## cubic Pt-Cu-Ti compound PtCuTi [F-43m, No. 216]
MACE-MPA-0 (machine-learned potential) results
mean atomic volume: 16.3 A^3/atom

## orthorhombic cesium manganese telluride Cs2MnTe2 [Ibam, No. 72]
r²SCAN results
mean atomic volume: 44.8 A^3/atom
experiment: volume 43.20 Å³/atom (diffraction)